DFT results

compound, space group, case, functional, remark, result, observed
In2GaAlS6, P-6m2, -, DFT (r2SCAN), -, lattice parameter a 3.953 Å; c lattice constant 15.44 Å; theoretical density 4.120 g/cm^3; mean NN distance 2.442 Å; shortest Al–X distance (X in the first shell) 2.283 Å; distance from aluminum to the furthest atom in its first coordination sphere 2.461 Å, -
CoGa2, P4/mmm, -, DFT (PBE), without LO-TO splitting, top zone-centre optical mode 245 cm-1, -
Hg4Cr2As3I3, Pm, spins ferromagnetic, DFT (PBEsol), -, lattice parameter a 7.601 Å; b 4.518 Å; c lattice constant 10.52 Å; theoretical density 6.952 g/cm^3; mean NN distance 2.571 Å; angle β between the conventional lattice vectors a and c 91.73 deg, -
CuPt-ordered InGaP2, R3m, -0.75% biaxial strain in the (0001) plane, GFN1-xTB (tight binding), without LO-TO splitting, top zone-centre optical mode 348 cm-1, "unstrained InGaP2 (alloy, F-43m): highest zone-centre phonon 372 cm⁻¹ (infrared transmission)"
NaV2O5, Cmcm, -, r2SCAN+rVV10, doubtful: it includes the strain energy of another functional's geometry, E_f -2.54 eV/atom, -
zinc blende ZnSe, -, "+3% biaxial strain in the (001) plane, other dimensions held", DFT (PBEsol), without LO-TO splitting, top zone-centre optical mode 189 cm-1, "unstrained ZnSe (zincblende, F-43m): highest zone-centre phonon 207 cm⁻¹ (Raman scattering)"
Al2SeS, P3m1, -0.8% biaxial strain in the (0001) plane, PBE+D3(BJ), -, lattice parameter a 3.607 Å; c lattice constant 16.05 Å; theoretical density 3.030 g/cm^3; mean NN distance 2.374 Å; shortest Se–X distance (X in the first shell) 2.419 Å; distance from selenium to the furthest atom in its first coordination sphere 2.420 Å, -
sodium bismuth titanate (NaBiTi2O6), Fm-3m, -, DFT (r2SCAN), -, calculated minimum direct band gap 2.216 eV, "NaBiTi2O6 (alloy, R3c): band gap 3.26 eV (diffuse reflectance)"
Ti2NbTaSi8, Pmm2, -, PET-OMat-S (machine-learned potential), -, E_f -0.46 eV/atom, -
MgZnAl4O8, F-43m, at 5 GPa, DFT (PBE), -, electron effective mass m* 0.36 m_e, -
Zr6FeTe2, P-62m, -3% uniaxial strain along [1-100], DFT (PBEsol), doubtful, axial stress under uniaxial loading (tensile positive) -4.940 GPa, -
Co2NiAgAl4, Pmmm, -, DFT (PBE), -, mean density of states in a window of roughly ±0.2 eV centred on E_F 0.393 states/eV per atom; spin polarization ratio near the Fermi energy -0.16 %; largest local magnetic moment (spin contribution) 0.611 μB, -
Ti2TaRu3, P4/mmm, -, DFT (r2SCAN), doubtful, mean density of states in a window of roughly ±0.2 eV centred on E_F 0.500 states/eV per atom, -
CoPt4Ni3Si8, Pm, +0.8% uniaxial strain along [001], DFT (PBE), -, mean density of states in a window of roughly ±0.4 eV centred on E_F 0.280 states/eV per atom; strain energy per atom 0.463 meV/atom; axial stress under uniaxial loading (tensile positive) 1.435 GPa, -
CuH2AsO4, Pna21, -, PET-OMAD-S (machine-learned potential), -, atomic volume 12.1 Å^3/atom, -
FeCoPtNi, Pmmm, +1.6% uniaxial strain along [001], EAM (force field), -, strain energy per atom 0.716 meV/atom; axial stress under uniaxial loading (tensile positive) 1.261 GPa, -
NbW3S8, Pmm2, -, DFT (PBE), doubtful, mean density of states in a window of roughly ±0.4 eV centred on E_F 0.228 states/eV per atom, -
HfNb3O8, C2/m, -, LAK, doubtful: it includes the strain energy of another functional's geometry, E_f -3.06 eV/atom, -
KInTe2, I4/mcm, +1.5% biaxial strain in the (110) plane, DFT (PBE), -, lattice parameter a 8.855 Å; c lattice constant 7.560 Å; theoretical density 4.585 g/cm^3; mean NN distance 3.091 Å; shortest K–X distance (X in the first shell) 3.763 Å; distance from potassium to the furthest atom in its first coordination sphere 3.806 Å, "unstrained KInTe2 (I4/mcm): a = 8.598, c = 7.312 Å (296 K, diffraction)"
TaVO4, Cmmm, -, DFT (PBE), -, atomic volume 11.3 Å^3/atom, -
thallium phosphide (TlP), Pm-3m, -, PBEsol+SOC, doubtful, mean magnitude of the group velocity on the Fermi surface 9.219 10⁵ m/s, -
Tl2LiInCl6, P-3m1, -, MACE-MPA-0 (machine-learned potential), -, atomic volume 28.7 Å^3/atom, -
MgZnF4, I41/amd, -, DFT-LDA, doubtful: it includes the strain energy of another functional's geometry, E_f -2.99 eV/atom, -
Mg4SnSiO8, I-4, -, HSEsol, -, calculated minimum direct band gap 4.544 eV, -
fluorite-type tin dioxide, -, on the lattice of ZrO2, DFT (r2SCAN), -, VRH shear modulus G 64.07 GPa; VRH-averaged elastic modulus E 175.0 GPa; elastic stiffness constant C11 538.6 GPa; elastic stiffness constant C12 56.46 GPa; elastic stiffness constant C44 14.39 GPa, "unstrained SnO2 (P42/mnm): shear modulus 98 GPa (polycrystal, ultrasonic), Young's modulus 233 GPa"
double perovskite Ba2LuNbO6, -, -, PW91, -, atomic volume 14.8 Å^3/atom, -
CsCl-type ruthenium monosilicide, -, -3% uniaxial strain along [110], DFT (PBE), without LO-TO splitting, top zone-centre optical mode 284 cm-1, -
LaCrGe3, P63/mmc, -2% biaxial strain in the (0001) plane, DFT (PBEsol), -, atomic volume 17.8 Å^3/atom, "unstrained LaCrGe3 (P63/mmc): volume 19.20 Å³/atom (295 K, diffraction)"
Co4GaBi, P-6m2, -, SevenNet-0 (machine-learned potential), -, E_f 0.23 eV/atom, -
Al3AsBi2, P3m1, on the lattice of Al3AsSb2, PBEsol0, -, calculated bandgap energy 0.96 eV, -
WMoP2I2, Pmc21, -1% uniaxial strain along [001], r2SCAN+D3(BJ), -, mean density of states in a window of roughly ±0.4 eV centred on E_F 0.546 states/eV per atom; strain energy per atom 1.103 meV/atom; axial stress under uniaxial loading (tensile positive) -1.185 GPa, -
tantalum (Ta), Im-3m, -, DFT (PBE), -, atomic volume 18.3 Å^3/atom, volume 18.06 Å³/atom (diffraction)